{"formula": "SnGaNaO4", "sg": "I-4", "xc": "PBEsol", "calculated band gap [eV]": 2.36}
{"formula": "CsSrCl3", "sg": "P4/mbm", "xc": "PET-OMat-S+D3(BJ) (machine-learned potential)", "volume [Å³/atom]": 35.2}
{"formula": "TaNi2Cu", "sg": "Pmmm", "case": "on the lattice of TaPt2Cu", "xc": "LDA", "calculated band gap [eV]": 0.00}
{"formula": "Au2Pt3", "sg": "P-3m1", "xc": "PBEsol", "elastic constant C33 [GPa]": 323.2, "elastic constant C44 [GPa]": 25.61, "Drude plasma energy (mean over directions) [eV]": 6.889, "Drude plasma energy (in the basal plane) [eV]": 7.310, "Drude plasma energy (along c) [eV]": 5.957, "resistivity times mean free path, ρλ (mean over directions) [10⁻¹⁶ Ω m²]": 6.285}
{"formula": "SnLiF3", "sg": "R3m", "case": "lattice parameters set to LiGeF3 values", "xc": "HSE06+BSE", "binding energy of the lowest direct exciton [eV]": 0.636, "energy of the lowest bright exciton [eV]": 4.441, "refractive index at 589 nm with excitons": 1.992}
{"formula": "GaTlNa2Se6", "sg": "Cm", "xc": "PBEsol", "formation energy [eV/atom]": -0.40}
{"formula": "InGaBaS4", "sg": "P4/nbm", "case": "lattice parameters set to SrGaInS4 values", "xc": "M06-2X", "calculated smallest direct gap [eV]": 6.382}
{"formula": "AgScS2", "sg": "P-3m1", "case": "lattice parameters set to ScAgSe2 values", "xc": "r2SCAN", "mean distance to the nearest neighbour [Å]": 2.737, "mean distance from the S site to its 6 nearest neighbours [Å]": 2.800}
{"formula": "Si5CGe4", "sg": "R3m", "case": "under uniaxial strain of -2% in the [0001] direction", "xc": "PBEsol", "remark": "without LO-TO splitting", "highest zone-center phonon frequency [cm-1]": 751}
{"formula": "MgBe3SeTe3", "sg": "R3m", "xc": "GFN1-xTB (tight binding)", "volume [Å³/atom]": 21.8}
{"formula": "Ta4ZrHf", "sg": "F-43m", "xc": "r2SCAN", "formation energy [eV/atom]": 0.10}
{"formula": "Sr2HgMoO6", "sg": "I4/m", "xc": "PBEsol", "volume [Å³/atom]": 13.8}
{"formula": "AuAgCs4PAs", "sg": "Cm", "xc": "MS1", "remark": "doubtful", "mean electron effective mass [m_e]": 0.43}
{"formula": "rutile GeO2", "sg": "P42/mnm", "case": "+2.4% uniaxial strain along [110]", "xc": "HSE06", "calculated smallest direct gap [eV]": 3.546, "expt.": "unstrained GeO2 (rutile, P42/mnm): band gap = 4.68 eV (10 K, optical absorption)"}
{"formula": "MgSiO3", "sg": "R32", "xc": "PBEsol", "static dielectric constant": 10.7, "expt.": "MgSiO3 (phase not stated): static permittivity = 6 (ceramic, at 1 MHz)"}
{"formula": "MgZn3Hg2S5Se", "sg": "Cm", "xc": "LDA", "volume [Å³/atom]": 21.6}
{"formula": "AlInZnS4", "sg": "I-4", "case": "under biaxial strain of +1.5% in the (100) plane", "xc": "PBEsol", "calculated smallest direct gap [eV]": 2.037}
{"formula": "GaHg2CuTe2S2", "sg": "C2", "xc": "optPBE-vdW", "calculated band gap [eV]": 0.00}
{"formula": "PbCdLa2O4Br2", "sg": "Amm2", "xc": "r2SCAN", "highest zone-centre vibration of the computed cell [cm⁻¹]": 554.8, "energy of mixing from LaPbO2Br and LaCdO2Br in the I4mm structure [meV/atom]": -1.274}
{"formula": "TiIr", "sg": "Cmmm", "case": "+1.5% biaxial strain in the (001) plane", "xc": "r2SCAN", "density of states within about 0.2 eV of the Fermi level [states/eV per atom]": 0.653, "mean Fermi velocity [10⁵ m/s]": 3.606, "energy relative to the unstrained cell [meV/atom]": 9.988, "mean in-plane stress, positive in tension [GPa]": 6.933}
{"formula": "Sn4Ge7Si", "sg": "P3m1", "xc": "GFN1-xTB (tight binding)", "volume [Å³/atom]": 26.7}
{"formula": "ZnMgSi2Sb4", "sg": "I-4", "xc": "PET-OMAD-S (machine-learned potential)", "formation energy [eV/atom]": 0.02}
{"formula": "RhLa", "sg": "P2_1/m", "xc": "MACE-MPA-0 (machine-learned potential)", "volume [Å³/atom]": 24.0}
{"formula": "Hg4BeSe5", "sg": "I-4", "xc": "r2SCAN", "lowest optical phonon at the zone centre (negative if imaginary) [cm⁻¹]": 22.91}
{"formula": "Zn7CdSe2Te6", "sg": "Pmm2", "case": "under biaxial strain of -0.8% in the (010) plane", "xc": "PBEsol", "remark": "doubtful", "static dielectric constant": 11.5}
{"formula": "Hf2GePtS8", "sg": "C2/m", "xc": "HSE06", "calculated smallest direct gap [eV]": 1.345, "hole mass (harmonic mean over directions) [m_e]": 0.646}
{"formula": "Ga2Mo5Hf", "sg": "P-4m2", "xc": "SOGGA", "density of states within about 0.2 eV of the Fermi level [states/eV per atom]": 0.576}
{"formula": "ZnHgMgS3", "sg": "Imm2", "xc": "r2SCAN", "lowest optical phonon at the zone centre (negative if imaginary) [cm⁻¹]": 34.21, "mean electronic relative permittivity": 5.586, "long-wavelength refractive index (mean over directions)": 2.363}
{"formula": "InGa3Sb2As2", "sg": "P3m1", "xc": "PET-OMat-S (machine-learned potential)", "volume [Å³/atom]": 28.4}
{"formula": "CdHg3S4", "sg": "P-43m", "xc": "PET-MAD-S 1.6 (machine-learned potential)", "formation energy [eV/atom]": -0.38}
{"formula": "Al5AsSb4", "sg": "R3m", "case": "+3% uniaxial strain along [1-100], other dimensions held", "xc": "DD-r²SCANH+SOC", "calculated smallest direct gap [eV]": 0.904}
{"formula": "Al6P2As3Sb", "sg": "P-4m2", "xc": "r²SCAN+D3(BJ)-ATM+SOC", "remark": "doubtful", "mean electron effective mass [m_e]": 0.35}